Calculated properties

1. Cr2FeRuN (P4/mmm): PBEsol (remark: doubtful) mean atomic volume 10.4 Å³/atom
2. PtSiCSn (R3m), tin-site arsenic (AsSn) (3-fold site), 25% As doping: rev-vdW-DF2 lattice parameter a 3.247 angstrom, unit-cell parameter c 41.69 angstrom, average distance from the impurity site to the 3 nearest atoms 2.073 angstrom, volume change per atom -3.262 %
3. GeSiN2O (Cc): HSE06@PBE theoretical band gap Eg 5.42 eV
4. Bi2InSbTe6 (Cm): PBE+D3(BJ) lattice parameter a 7.490 angstrom, cell parameter along the b axis 4.324 angstrom, unit-cell parameter c 20.03 angstrom, density ρ 7.327 g/cm³, mean distance to the closest neighbouring atom 3.038 angstrom, mean interatomic distance between indium and its 6 nearest neighbouring atoms 3.024 angstrom
5. HfTaC2(11-20) (R-3m), thickness t = 6.4 Å: r2SCAN work function φ 3.69 eV
6. Sn2Si3C4Ge (P3m1), (11-20) surface, 5.2 Å film: revPBE theoretical band gap Eg 0.00 eV
7. TaNbO5 (Pm), neutral oxygen vacancy (VO) (site 3 of 5), supercell of 28 atoms: HSE06@PBE theoretical largest energy gap near the Fermi level 2.566 eV, theoretical gap between the highest occupied and lowest unoccupied levels 1.128 eV
8. InLiO (P4/mmm), (110) surface, 8.3 Å film: LDA work function φ 4.33 eV
9. ZrTiTe3Se, 2D slab: PBEsol mean distance to the closest neighbouring atom 2.699 angstrom, thickness t measured between outermost atomic centres 3.742 angstrom, lattice parameter a 7.362 angstrom, cell parameter along the b axis 12.80 angstrom, mean interatomic distance between selenium and its 3 nearest neighbouring atoms 2.586 angstrom, mean interatomic distance between tellurium and its 3 nearest neighbouring atoms 2.824 angstrom
10. lanthanum yttriate (P-3m1): vdW-DF-cx theoretical largest energy gap near the Fermi level 3.513 eV, theoretical gap between the highest occupied and lowest unoccupied levels 3.513 eV
11. W4Cr (R-3m), (0001) surface, 13.5 Å film: PW91 (remark: doubtful: it includes the strain energy of another functional's geometry) γ_surf 3.60 J m⁻²
12. GeHfSiO6 (P2): PBEsol (remark: doubtful) hole eff. mass (directional harmonic avg.) 2.598 m0
13. P2-sodium cobalt oxide, cobalt-site platinum (PtCo), substituted fraction x = 1/8: PBE (remark: doubtful: the moment doesn't fit the electron count, so bands are partly filled on this k-mesh) theoretical largest energy gap near the Fermi level 0.611 eV, theoretical gap between the highest occupied and lowest unoccupied levels 0.000 eV
14. Pb4SnSe4Te (R3m): HSE06 theoretical band gap Eg 0.56 eV [measured: Pb4SnSe4Te (alloy, Fm-3m): band gap 0.14 eV (300 K, handbook value)]
15. CsKSiF6(1 1 0) (F-43m), thickness t = 9.1 Å: PBEsol theoretical direct band gap 6.626 eV
16. In2GaAlO6 (R3): PBEsol+D3(BJ) (remark: doubtful: it includes the strain energy of another functional's geometry) mixing enthalpy with respect to R3 In3AlO6 and R3 Ga3AlO6 2.163 meV per atom
17. Fe3CoPdNi(0 1 0) (Amm2), thickness t = 5.3 Å: r2SCAN+rVV10 theoretical band gap Eg 0.00 eV
18. InGaNSb (P3m1), (11-20) surface, 3.9 Å film: PBEsol electron affinity 3.59 eV
19. WTiC2 (P-6m2), neutral Ti vacancy, 32-atom cell: PBEsol DOS near EF (about ±0.4 eV) 0.327 states/eV per atom
20. NiZnAl4(1 0 0) (I422), thickness t = 6.0 Å: LDA DOS near EF (about ±0.2 eV) 0.418 states/eV per atom
21. trisilver arsenate (P-43n): PW91 theoretical band gap Eg 0.00 eV [measured: band gap 1.55 eV (powder, diffuse reflectance)]
22. Zr2SnSiO8 (I-4m2), silicon-site gallium (GaSi), substituted fraction x = 1/4: PBE lattice parameter a 6.799 angstrom, unit-cell parameter c 6.534 angstrom, average distance from the impurity site to the 4 nearest atoms 1.852 angstrom, volume change per atom 1.372 %
23. antifluorite dipotassium hexachloroplatinate (Fm-3m), neutral platinum vacancy (VPt), 36-atom simulation cell, with respect to the elemental phases: PBEsol formation energy 7.10 eV
24. Ni3Fe, (111)-oriented slab, thickness t ≈ 10 Å: revPBE magnetization M 1.24 Bohr magnetons per atom
25. CoFe (Cmmm): PBE mean atomic volume 11.4 Å³/atom [measured: CoFe (Pm-3m): volume 11.66 Å³/atom (diffraction)]
26. FeMoPSb (Pm): PBE DOS near EF (about ±0.4 eV) 0.803 states/eV per atom, near-EF spin polarization -19.57 %, largest local magnetic moment (spin contribution) 1.063 μB
27. orthorhombic nickel monogermanide(1 0 0), thickness t = 10.8 Å: PBE γ_surf 1.69 J m⁻²
28. Cu2InGaO4 (P-3m1): PBEsol (remark: doubtful) static dielectric constant 10.1
29. HfTiO4 (I41/amd), (110) surface, 7.1 Å film: PBEsol γ_surf 1.01 J m⁻²
30. Ga4AlP5 (Imm2), neutral P vacancy (next to 2 Al and 2 Ga), 30-atom cell, from the pure elements: LDA (remark: doubtful: it includes the strain energy of another functional's geometry) formation energy 4.19 eV
31. CuAu-type NaBi(1 1 0), thickness t = 4.9 Å: PBEsol DOS near EF (about ±0.2 eV) 0.339 states/eV per atom
32. MgCd4SSe4(1 0 0) (Imm2), thickness t = 4.3 Å: PBE+D3 electron affinity 3.39 eV